First-principles data

Formula; Symmetry; Case; Theory; Remark; Result; expt.
B11 TiAg; P4/nmm; +0.8% uniaxial strain along [110]; PET-OMAD-S (machine-learned potential); -; V/N 17 Å3/atom; unstrained TiAg (P4/mmm): volume = 17.17 Å³/atom (diffraction)
Ti₂WS₄Se₂; Cm, #8; -; r2SCAN+D3(BJ); -; V/N 19 Å3/atom; -
FeIr₂Zn; R3̄m, #166; AFM ↑↑↓↓; LDA; -; magnetization M 0.0 μB per atom; -
orthorhombic SrRuO₃; -; -; PET-OMat-S (machine-learned potential); -; V/N 12 Å3/atom; volume = 12.08 Å³/atom (diffraction)
ordered Hf₀.₅Zr₀.₅SnAs; P4mm, #99; -; HSE06; doubtful: it includes the strain energy of another functional's geometry; ΔE_f -0.6 eV per atom; -
Cr₂CdC; Cm, #8; ++− spin pattern; LDA; -; "D(E) averaged from about 0.4 eV below to about 0.4 eV above E_F 0.855 states/eV per atom; relative energy (ferromagnetic start = 0) 0.000 meV per Cr atom"; -
BaGa2GeO6; R-3; -; SCAN+rVV10; -; electron effective mass 0.37 m_e; -
C₆HF₅O; Cc, #9; -2% strain applied along the [100] axis; r2SCAN+D3(BJ)-ATM; -; V/N 11 Å3/atom; unstrained C6HF5O (Cc): volume = 12.02 Å³/atom (292 K, diffraction)
SnZnSe₂; P3m1, #156; -; PET-MAD-S 1.6+D3(BJ) (machine-learned potential); -; V/N 28 Å3/atom; -
Mo₄IrRhCo₂; P4/mmm, #123; -; PET-OMat-S (machine-learned potential); -; ΔE_f -0.1 eV per atom; -
AgAu₇CuSn₂; Cm, #8; -0.75% strain applied along the [100] axis; PBEsol; -; V/N 18 Å3/atom; -
C18H14N2S4; P21/c; +1% biaxial strain in the (100) plane; HSE06+D3(BJ); -; "calculated min. direct gap 3.174 eV; E_strained − E_unstrained 0.135 meV/atom; average of the two in-plane principal stresses (tension taken as positive) 0.196 GPa"; -
Ba₂BiSbO₆; Cm, #8; -; TASK; -; "onset energy of strong light absorption (abs. coeff. 10/μm) 2.381 eV; optical reflectance for 589 nm light 15.93 %; refractive index n (λ = 589 nm) 2.288; refractive index n (λ = 193 nm) 1.969; 193 nm extinction coefficient 0.649"; -
Ga4Al3In3P4Sb6; Cm; at 3 GPa; HSE06; -; V/N 26 Å3/atom; -
Al₂Se₃; Pna2₁, #33; -; evGW0@PBEsol; -; calculated min. direct gap 1.883 eV; Al2Se3 (defect wurtzite, P63mc): band gap = 3.1 eV (300 K)
Rb₂KAg₃Sb₂; R3̄m, #166; -; PET-OMat-S (machine-learned potential); -; "G_VRH 4.58 GPa; Young's modulus E in the Hill approximation 12.57 GPa; C11 25.63 GPa; C12 8.63 GPa; C13 12.29 GPa; C33 32.23 GPa"; -
TaW6Mo; P4/mmm; -; EAM (force field); -; bulk modulus B 287 GPa; -
AgAu2InBi2; P-4m2; -; SevenNet-0 (machine-learned potential); -; bulk modulus B 55 GPa; -
KVCl6; F-43m; +2% uniaxial strain along [111]; AM05; -; calculated E_g 0.9 eV; -
C2H8AtN; C2/m; -; rVV10; -; bulk modulus B 12 GPa; -
Zn₂Pd₆B; Fm3̄m, #225; at the lattice parameters of Mg₂Pd₆B; HSE03; -; calculated E_g 0.0 eV; -
In₂SnF₄; I4/mmm, #139; -; HSE06; -; "calculated min. direct gap 2.736 eV; median energy of optical excitations 4.594 eV"; -
BeCu₂SnSe₄; Fmm2, #42; -; r²SCAN; -; calculated E_g 0.0 eV; -
Pd₇Ge₃Si; P6̄m2, #187; -; SevenNet-l3i5 (machine-learned potential); -; V/N 16 Å3/atom; -
CsErO₂; R3̄m, #166; at the lattice parameters of CsScO₂; TASK; -; largest local magnetic moment (spin contribution) 2.898 μ_B; -
CaAu5Ga2; Immm; -; PBEsol; -; V/N 19 Å3/atom; -
MoCo₂Pt; I4/mmm, #139; at p = 5 GPa; LDA; -; magnetization M 0.0 μB per atom; -
tetragonal BaTiO₃; -; +2.4% axial strain along [110] at fixed cross-section; rigid-ion Morse (force field); doubtful; "E_strained − E_unstrained 6.744 meV/atom; stress along the uniaxial loading direction (positive for tension) 6.833 GPa"; -
MgTlO₆Cl; P312, #149; -; r²SCAN; doubtful: two programs disagree under PBEsol; ΔE_f -0.4 eV per atom; -
ordered Ba₀.₂₅Sr₀.₅Ca₀.₂₅S; Cmmm, #65; -; PBEsol; -; V/N 27 Å3/atom; -
AgAl₆Sn; P4/mmm, #123; at the lattice parameters of AgGa₆Sn; PBEsol; doubtful; D(E) averaged from about 0.2 eV below to about 0.2 eV above E_F 0.417 states/eV per atom; -
Co₃NiAl₂; Cm, #8; (100) plane strained biaxially by -0.8%; HSEsol; -; calculated E_g 0.0 eV; -